| formula | space group | theory | bulk modulus B [GPa] | experimental value |
|---|---|---|---|---|
| PtIr | P4/mmm, tetragonal | PET-OMAD-S (machine-learned potential) | 298 | Ir0.5Pt0.5 (fcc solid solution, Fm-3m): bulk modulus = 321 GPa (300 K, synchrotron XRD in diamond anvil cell) |